Measurements on unstrained SrS (Fm-3m) find a volume of 27.26 Å³/atom (diffraction).
Task: estimate the AM05 result for rock-salt SrS (Fm-3m) (+0.8% uniaxial strain along [111]).
Answer: volume 27 Å³/atom

Task: estimate the optB88-vdW result for AlGe2Sb (I-42d, no. 122) (remark: doubtful: it includes the strain energy of another functional's geometry).
Answer: energy of formation 0.0 eV/atom

Task: estimate the HSE06 result for NiLaGe3 (Fmm2, no. 42).
Answer: calculated band gap 0.0 eV

Q: What does HSE12s give for ScFr3F6 (I4/m, no. 87) (in the Fr3LuF6 lattice)?
A: The calculated smallest direct gap is 8.121 eV.

Task: estimate the PBEsol result for AlCoTi2 (F-43m, no. 216).
Answer: energy of formation -0.3 eV/atom

Task: estimate the OFR2 result for CuNb2 (P2_1/m, no. 11) (in the V2Cu lattice).
Answer: density of states within about 0.2 eV of the Fermi level 0.525 states/eV per atom

Task: estimate the PBEsol result for SrCdSSe (R3m).
Answer: volume 24 Å³/atom

Task: estimate the HSE06 result for Ca2Sr2P2S (I4/mmm, no. 139).
Answer: energy of formation -1.3 eV/atom

Task: estimate the HSE06 result for Au4Mn (C2/m, no. 12) (remark: not the ground state).
Answer: calculated band gap 0.0 eV

Measurements on ZnAl2S4 (layered hexagonal) find a band gap of 4.36 eV.
Task: estimate the vdW-DF3-opt2 result for zinc thioaluminate (ZnAl2S4) (R-3m, no. 166).
Answer: calculated band gap 1.4 eV

Q: What does r2SCAN give for Hf4Ge3C (Pm-3m, no. 221)?
A: The energy of formation is -0.5 eV/atom.

Q: What does r2SCAN give for Zn2CuAu2Hf (C2/m, no. 12)?
A: The density of states within about 0.4 eV of the Fermi level is 0.446 states/eV per atom and the highest zone-centre vibration of the computed cell is 200.6 cm⁻¹.

Task: estimate the PBEsol result for AuHgRbS2 (Cmme, no. 67).
Answer: hole mass (harmonic mean over directions) 0.707 m_e

Q: What does HSEsol give for CsHS (P21/m)?
A: The calculated band gap is 4.2 eV.

Q: What does rVV10 give for 1T-zirconium ditelluride (uniaxially strained by +1.5% along [1-100]) (remark: without LO-TO splitting)?
A: The top optical phonon is 202 cm-1.

Task: estimate the PBEsol result for Mo2P3 (P-6m2, no. 187) (remark: doubtful).
Answer: Drude plasma energy (along c) 1.711 eV and resistivity times mean free path, ρλ (along c) 59.14 10⁻¹⁶ Ω m²

Q: What does PET-OMat-S (machine-learned potential) give for Hf2Ge (I4/mcm) (remark: without LO-TO splitting)?
A: The top optical phonon is 244 cm-1.

Q: What does PBEsol give for PtTa5 (Cmmm, no. 65)?
A: The energy of formation is -0.2 eV/atom.

Q: What does r2SCAN give for Sr2Cu3O5 (Cmmm)?
A: The energy of formation is -1.7 eV/atom.

Task: estimate the MS0 result for Ti3HfSe8 (P1, no. 1).
Answer: mean electron mass 0.92 m_e

Q: What does PET-MAD-S 1.6 (machine-learned potential) give for SnZnCa (C2/m, no. 12) (remark: without LO-TO splitting)?
A: The top optical phonon is 199 cm-1.

Task: estimate the PET-OMat-S (machine-learned potential) result for RhV (P2/m, no. 10) (+2% equibiaxial strain in (001), other strain components zero).
Answer: lowest optical phonon at the zone centre (negative if imaginary) 100.5 cm⁻¹

Task: estimate the LDA result for Au4CuSn (Cmmm).
Answer: density of states within about 0.2 eV of the Fermi level 0.307 states/eV per atom

Q: What does rMS-RPBEl give for LaCuC2 (Cmcm)?
A: The density of states within about 0.2 eV of the Fermi level is 0.209 states/eV per atom.

Q: What does v2-sregTM give for Co5Si (P2/m, no. 10)?
A: The net moment is 1.2 μB/atom.

Q: What does PBEsol give for rubidium oxide (Rb2O) (P6_3/mmc, no. 194)?
A: The energy relative to the Fm-3m structure is 21.41 meV/atom.

Q: What does GAM give for YAlGa (P-6m2) (remark: doubtful: it relaxed to a cell whose proportions differ from the given one's by over 8%)?
A: The lowest optical phonon at the zone centre (negative if imaginary) is 108.7 cm⁻¹.

Task: estimate the OFR2 result for RuTa3 (P4/mmm, no. 123).
Answer: volume 17 Å³/atom

Q: What does HSE06 give for SnPb5Te6 (C2/m, no. 12)?
A: The calculated smallest direct gap is 0.925 eV and the hole mass (harmonic mean over directions) is 0.121 m_e.

Task: estimate the r2SCAN result for InV2HfC (P4/mmm, no. 123).
Answer: density of states within about 0.4 eV of the Fermi level 0.789 states/eV per atom and highest zone-centre vibration of the computed cell 649.1 cm⁻¹

Q: What does PBEsol give for Zr4PdLi (P4/mmm)?
A: The volume is 20 Å³/atom.

Task: estimate the PBEsol result for RbKNaBi (F-43m) (remark: without LO-TO splitting).
Answer: top optical phonon 120 cm-1